LDA predicts that the rock-salt phase of AlN containing 6.25 at.% Mg (cation basis) with a compensating N-site vacancy fraction of 2.08% (fully relaxed, single Al45Mg3N47 SQS) (remark: not checked against measurements) has a unit-cell dimension a of 4.033 Å. LDA gives polar orthorhombic (Pca21) ZrO2 with Sr on 6.25% of the cation sites and W on 6.25% of the cation sites (stress-free, one quasi-random Zr28Sr2W2O64 cell) (remark: not checked against measurements) a unit-cell dimension a of 5.222 Å, a unit-cell dimension along the b axis of 5.044 Å and a lattice constant c of 5.061 Å. r2SCAN+rVV10 predicts that Ca-alloyed RP Sr5Ti4O13 (1 Sr → Ca per 2 f.u.) (zero stress, P1, axes of the ideal RP cell with a ≤ b) (remark: not checked against measurements) has a length of lattice vector a of 3.890 Å, a length of lattice vector b of 3.894 Å, a lattice parameter c of 35.661 Å, a formula-unit volume of 270.10 Å3, a ⟨B–X–B⟩ angle (B = octahedral cation, X = bridging anion) of 174.4 deg and a maximum absolute deviation of the lattice angles α, β, γ from 90° of 0.1 deg. In experiments on TiSi2 (P6422), a = 4.71, c = 6.53 Å (film, convergent-beam electron diffraction with pattern matching). RPBE gives TiSi2 (P6222) (C40 structure) a length of lattice vector a of 4.756 Å and a lattice parameter c of 6.626 Å. LDA predicts that layered hexagonal Al0.75Sc0.25N co-doped with 8.33 cat% Mg and 8.33 cat% Si, held flat (fully relaxed, single Al28Sc12Si4Mg4N48 SQS) (remark: not checked against measurements) has a unit-cell dimension a of 3.382 Å and a lattice constant c of 4.201 Å. PBEsol gives w-ZnO:Mn with Mn at 33.3% of cation sites (fully relaxed, single Zn32Mn16O48 SQS) (remark: not checked against measurements; an electronic state is unsure) a unit-cell dimension a of 3.265 Å and a lattice constant c of 5.272 Å. PBEsol predicts that a rutile cell of 16 TiO2 formula units in which 1 Sc and 1 Sb occupy Ti sites (lowest-energy configuration found, zero stress, Fmm2, ideal rutile axes a ≤ b) (remark: not checked against measurements) has a length of lattice vector a of 4.613 Å, a length of lattice vector b of 4.613 Å, a lattice parameter c of 2.973 Å, a formula-unit volume of 31.63 Å3 and a maximum absolute deviation of the lattice angles α, β, γ from 90° of 0.1 deg. r2SCAN predicts that layered hexagonal (held flat) GaN with Be on 25% of the cation sites and Zr on 25% of the cation sites (stress-free, one quasi-random Ga24Be12Zr12N48 cell) (remark: not checked against measurements) has a unit-cell dimension a of 3.317 Å and a lattice constant c of 4.776 Å. LDA predicts that zinc blende ZnS (fully relaxed cell) has a unit-cell dimension a of 5.297 Å. r2SCAN gives rocksalt-structured ZnO with 8.33% of its cation sites taken by Na and 8.33% by Ga (fully relaxed, single Zn40Na4Ga4O48 SQS) (remark: not checked against measurements) a unit-cell dimension a of 4.278 Å. HSE06 gives polar orthorhombic ZrO2 (space group Pca2_1) with 3.12% of the cations replaced by Y and 1.56% of the anions replaced by H (fully relaxed, single Zr31YO63H SQS) (remark: not checked against measurements) a unit-cell dimension a of 5.271 Å, a unit-cell dimension along the b axis of 5.064 Å and a lattice constant c of 5.093 Å. r2SCAN+rVV10 predicts that Y-substituted Al0.67Sc0.33N in the layered hexagonal phase, kept flat, with Y at 16.7% cation-site occupancy (epitaxial constraint: wurtzite-phase (0001), biaxial strain -1%, single quasirandom configuration, Al24Sc16Y8N48) (remark: not checked against measurements) has a unit-cell dimension a of 3.370 Å and a lattice constant c of 4.666 Å. r2SCAN+rVV10 gives the 8-formula-unit BaTiO3 perovskite supercell with 1 Sc substituted for Ti and 1 F for O (zero-stress geometry with Cm symmetry, lowest-energy atomic arrangement found, axes chosen so that a_pc ≤ b_pc ≤ c_pc) (remark: not checked against measurements) a length of lattice vector a of 4.006 Å, a length of lattice vector b of 4.006 Å, a lattice parameter c of 4.069 Å, a formula-unit volume of 65.30 Å3, a ⟨B–X–B⟩ angle (B = octahedral cation, X = bridging anion) of 172.9 deg and a maximum absolute deviation of the lattice angles α, β, γ from 90° of 0.2 deg. LDA predicts that layered hexagonal (held flat) AlN with Zn on 16.7% of the cation sites and Zr on 16.7% of the cation sites (clamped to the wurtzite phase's (0001) plane at -1% biaxial strain, one quasi-random Al32Zn8Zr8N48 cell) (remark: not checked against measurements) has a unit-cell dimension a of 3.168 Å and a lattice constant c of 4.641 Å. r2SCAN predicts that rock salt ZnO with Se on 2.08% of the anion sites (stress-free, Zn48O47Se cell) (remark: not checked against measurements) has a unit-cell dimension a of 4.295 Å. r2SCAN predicts that flat-constrained layered hexagonal Al0.75Sc0.25N with 8.33% As substitution on the anion sublattice (fully relaxed, single Al36Sc12N44As4 SQS) (remark: not checked against measurements) has a unit-cell dimension a of 3.454 Å and a lattice constant c of 4.458 Å.